Simulation summary

orthorhombic AgCu5Sn2 (Pmm2, orthorhombic) | SevenNet-0 (machine-learned potential) | bulk modulus 104 GPa
C14 Fe2Ti, substitutional Mn impurity at the Ti site, 8.33% Mn | DFT (PBE) (remark: doubtful) | density of states within about 0.4 eV of the Fermi level 1.106 states/eV per atom | spin polarisation near the Fermi level -5.32 % | net spin moment of the cell 35.68 μB | largest spin moment on one atom 3.265 μB
monoclinic NbTa (P2_1/m, monoclinic), (100) surface, 11.2 Å film | vdW-DF-C09 | density of states within about 0.2 eV of the Fermi level 1.258 states/eV per atom
Al2O3, (100) film, about 12 Å thick, with Sc for the outermost Al | DFT (PBE) | calculated band gap 4.5 eV
trigonal Cd2S5SeZn4 (P3m1, trigonal), substitutional Cu impurity at the Cd site (next to 1 S and 3 Se), 1 in 6 | DFT (PBEsol) | lattice constant a 3.867 Å | lattice constant c 19.38 Å | mean distance from the doped site to its 4 nearest neighbours 2.311 Å | change in volume per atom -2.147 %
tetragonal Al4CoIr (P4/mmm, tetragonal), neutral Al vacancy, 24-atom cell, from the pure elements | DFT (PBEsol) | formation energy 2.0 eV
half-Heusler CoSbZr, neutral antisite Sb on the Co sublattice, 24-atom cell, from the pure elements | DFT (PBEsol) | formation energy 7.3 eV
tetragonal In6SrZr (P4/mmm, tetragonal) | DFT (r2SCAN) | density of states within about 0.4 eV of the Fermi level 0.450 states/eV per atom
high quartz (silica) | DFT (PBEsol) | volume 14 Å³ per atom; vs measured: volume = 13.23 Å³/atom (diffraction)
rhombohedral GeSb2Se4 (R3m, rhombohedral), nanosheet, 1 layer | DFT (LDA) (remark: doubtful) | electron affinity 5.9 eV
orthorhombic Si2TiZr (Pmn2_1, orthorhombic), (100) surface, 3.7 Å film | DFT (LDA) | density of states within about 0.2 eV of the Fermi level 0.777 states/eV per atom
hexagonal Li7Mg (P-6m2, hexagonal), neutral Li vacancy (site 3 of 3), 48-atom cell, Mg-rich | DFT (PBE) (remark: doubtful: it includes the strain energy of another functional's geometry) | formation energy 0.7 eV
rhombohedral GeMgO6Si2 (R3, rhombohedral), nanosheet, 1 layer | MS2 (remark: doubtful) | ionization energy 4.5 eV
magnesium metagermanate ilmenite, (0001) surface, 13.8 Å film | DFT (PBEsol) | calculated band gap 3.8 eV; vs measured: bulk MgGeO3 (Pbca): optical gap = 5.68 eV (polycrystal, 295 K, diffuse reflectance)
tetragonal GaN3Sc2 (I4/mmm, tetragonal), substitutional Cd impurity at the Ga site, 1 in 5 | DFT (PBEsol) | substitution energy 2.0 eV
anti-CdI2-type Ti2O (P-3m1), (10-10) surface, 10.2 Å film | MACE-MPA-0 (machine-learned potential) | surface energy 2.1 J/m²
monoclinic AlGa3O6 (Cm, monoclinic), substitutional S impurity at the O site (site 2 of 6), 1 in 18 | HSE06@PBE | calculated widest gap near the Fermi level 2.802 eV | calculated gap between filled and empty levels 2.802 eV; vs measured: Al0.5Ga1.5O3 (alloy, monoclinic beta, C2/m): band gap = 5.15 eV (film, XPS energy loss onset)
monoclinic Ag2In5 (C2/m, monoclinic), (100) surface, 5.0 Å film | DFT (PBEsol) (remark: doubtful) | density of states within about 0.2 eV of the Fermi level 0.548 states/eV per atom
orthorhombic CGe4PbSi4 (Imm2, orthorhombic), substitutional Sb impurity at the Ge site (site 1 of 4), 25% Sb | DFT (PBEsol) (remark: doubtful) | density of states within about 0.4 eV of the Fermi level 0.213 states/eV per atom
B1 lead telluride, (001) surface, 6.4 Å film | DFT (PBEsol) | surface energy 0.2 J/m²
orthorhombic Hf3N8Nb5 (Pmm2, orthorhombic), neutral N vacancy (site 1 of 4), 32-atom cell, from the pure elements | DFT (r2SCAN) (remark: doubtful: it includes the strain energy of another functional's geometry) | formation energy 3.3 eV
Na2PdC2 (P-3m1), neutral Pd-on-Na antisite, under -2% of biaxial strain in the (0001) plane (on the ordered crystal's own axes), 30-atom cell | PBE0 | calculated gap between filled and empty levels 1.151 eV | largest spin moment on one atom 0.489 μB
trigonal GaInN2 (P3m1, trigonal), (11-20) surface, 8.4 Å film | HSE06@PBE | calculated band gap 1.7 eV; vs measured: In0.5Ga0.5N (alloy, wurtzite, P63mc): band gap = 1.75 eV (film, 295 K, optical absorption)
tetragonal Co2Sb (P4/nmm, tetragonal), neutral interstitial O atom, 24-atom cell | AM05 | density of states within about 0.4 eV of the Fermi level 1.320 states/eV per atom | spin polarisation near the Fermi level -33.93 % | net spin moment of the cell 9.557 μB | largest spin moment on one atom 0.854 μB
MgZnTe2 (P3m1), (11-20) surface, 4.4 Å film | DFT (PBEsol) | electron affinity 3.0 eV
rhombohedral AgF8H4Li3 (R-3m, rhombohedral) | SevenNet-l3i5 (machine-learned potential) | formation energy -2.1 eV per atom
rutile germanium dioxide, substitutional Bi impurity at the Ge site, 1 in 8 | PW91 (remark: doubtful) | net spin moment of the cell 0.000 μB | largest spin moment on one atom 0.000 μB
monoclinic O4SiSn (P2, monoclinic) | DFT (PBEsol) | calculated widest gap near the Fermi level 2.687 eV | calculated gap between filled and empty levels 2.687 eV
thortveitite-type magnesium pyroarsenate, (110) surface, 15.5 Å film | DFT (PBE) | mean distance to the nearest neighbour 1.773 Å | distance between the film's outermost nuclei 14.80 Å | shortest distance between two atoms 1.697 Å
fluorite-type PtSn2 (Fm-3m, cubic) | DFT (PBEsol) | density of states within about 0.2 eV of the Fermi level 0.355 states/eV per atom | mean Fermi velocity 8.788 10⁵ m/s
Pb2SeTe (R-3m), (11-20) surface, 9.0 Å film | HSEsol | calculated band gap 1.5 eV; vs measured: bulk PbSe0.5Te0.5 (alloy, Fm-3m): band gap = 0.3 eV (300 K, optical gap)
trigonal GeSi2 (P3m1, trigonal), substitutional Sb impurity at the Ge site (site 1 of 4), 1 in 12 | PET-OMat-S (machine-learned potential) | substitution energy 0.9 eV